Simulation summary

According to PBE+D3(BJ), TiSn2Se6 (space group R-3) (-0.5% biaxial strain in the (0001) plane) has an a-axis length of 6.543 Å, a unit cell dimension c of 17.34 Å, a density ρ of 5.881 g cm⁻³, an average nearest-neighbour interatomic distance of 2.614 Å, a smallest first-neighbour distance of tin of 2.722 Å and a longest Sn bond length in the first coordination shell of 2.723 Å. According to PBEsol, KFeSe2 (space group C2/c) (-1.5% biaxial strain in the (001) plane) has a largest on-site spin moment of 2.675 μ_B, an elastic strain energy of 1.681 meV atom⁻¹ and an avg. in-plane stress (+ = tension) of -0.647 GPa. In experiments on unstrained KFeSe2 (C2/c), the ordered moment is 3 μB (powder, for Fe, neutron diffraction). According to r2SCAN, Y3Si6N11 (space group P4bm) (at 9 GPa) has an a-axis length of 9.722 Å, a unit cell dimension c of 4.752 Å, a density ρ of 4.357 g cm⁻³, an average nearest-neighbour interatomic distance of 1.795 Å, a smallest first-neighbour distance of yttrium of 2.333 Å and a longest Y bond length in the first coordination shell of 2.480 Å. At the LDA level, Mg2NCl (space group R-3m) (+1.5% shear strain between [11-20] and [1-100]) shows an elastic strain energy of 0.864 meV atom⁻¹ and a shear stress of 1.372 GPa. According to PBE+D3(BJ), Sb2S3 (space group C2/m) (+3% biaxial strain in the (001) plane) has a calculated smallest direct gap of 0.557 eV. In the lab, unstrained Sb2S3 (Pnma) shows a smallest direct gap of 1.72 eV (single crystal, optical absorption). According to GFN1-xTB (tight binding), Ge2Si (space group P3m1) (+1.5% uniaxial strain along [11-20]) (remark: doubtful: the gap is so narrow that the bands may be crossed or inverted) has a calculated smallest direct gap of 0.220 eV. According to rev-vdW-DF2, rhombohedral graphite (C) (space group R-3m) (+2% biaxial strain in the (0001) plane, other dimensions held) has a lowest zone-center optical phonon frequency (negative if imaginary) of 851.1 1/cm. At the PW91 level, AgAlS2 (space group I-42d) (on the lattice of AgAlSe2) shows a calculated smallest direct gap of 1.443 eV. In experiments on AgAlS2 (I-42d), the band gap is 3.19 eV (the energy of the direct band-edge exciton, at 300 K, by thermoreflectance spectroscopy, on a single crystal). According to PET-OMAD-S (machine-learned potential), B2SbN (space group P-4m2) has an atomic volume of 11.7 Å³/atom. At the MACE-MPA-0 (machine-learned potential) level, CuCrTiTe4 (space group Ima2) (remark: doubtful) shows a bulk modulus of 55 GPa. At the PBE level, InGa2AlO6 (space group R3) (-3% uniaxial strain along [1-100]) shows an atomic volume of 10.4 Å³/atom. At the LDA level, KLaTe2 (space group R-3m) (+3% uniaxial strain along [1-100]) shows a calculated band gap of 1.60 eV.